DFT results

| Formula | Symmetry | Functional | Calculated energy gap [eV] | experiment |
|---|---|---|---|---|
| Ba2 Bi1 Nb1 O6 | R-3 | HISS | 3.65 | Ba2 Bi1 Nb1 O6 (double perovskite, R-3): band gap = 2.8 eV (film, 300 K, UV-vis-NIR absorption) |
| Sn1 Ta1 Ti2 | P4/mmm | optB86b-vdW | 0.00 | - |